Calculated properties

According to r2SCAN meta-GGA, fluorite-type nickel disilicide has a C44 of 88.29 GPa, a Poisson's ratio (Voigt–Reuss–Hill average) of 0.338, an aggregate compressional wave velocity VP of 7.020 km/s, a transverse acoustic velocity vT in polycrystalline form of 3.471 km/s and a Debye temperature (elastic) of 493.3 K.

At the mBEEF level, SnNi6Cr (P4/mmm) shows a net spin moment of 0.47 μ_B/atom.

According to MACE-MPA-0 (machine-learned potential), Sn3Rh7 (C2/m) has a lowest optical-branch frequency at the BZ center (negative for an imaginary mode) of 66.41 cm^-1.

At the DFT-LDA level, CBrAs (R3m) (ε_biax = -1% in the (0001) plane) shows a computed direct band gap of 2.327 eV.

Experiment gives Nb2Se3 (P21/m) a volume of 20.02 Å³/atom (diffraction). At the HSE06 hybrid DFT level, Nb2Se3 (P2_1/m) shows a V/N of 20.1 Å3/atom.

At the DFT (PBEsol) level, La5CoSn (P4/mmm) (-1.2% biaxial strain in the (001) plane) shows a V/N of 27.6 Å3/atom.

At the r2SCAN meta-GGA level, Pt5Mo3 (Pmm2) (uniaxial strain ε = +3.6% along [100]) shows an electronic DOS in a window of about ±0.2 eV centered on the Fermi energy of 0.805 states/eV per atom, an E_strain of 13.23 meV/atom and a uniaxial stress (+ tensile, − compressive) of 7.917 GPa.

At the PBEsol+DMFT level, VRuCoPt (Pmmm) shows a largest screened d-shell local moment in the paramagnetic phase of 0.270 Bohr magnetons, a largest instantaneous d-shell magnetic moment of 1.846 Bohr magnetons and a quasiparticle mass renormalization of 1.362.

According to r2SCAN meta-GGA, HfCu2Ba2S5 (C2/m) has a bulk modulus K of 60 GPa.

At the DFT (PBEsol) level, LiNb13O33 (C2/m) (+0.75% shear strain between [100] and [010]) shows a shear stress τ of 0.101 GPa.

According to DSH, H2Cd2O3 (P-3m1) has a computed direct band gap of 2.866 eV.

At the AM05 level, NbBaS3 (Pm-3m) shows a computed band-gap energy of 0.00 eV.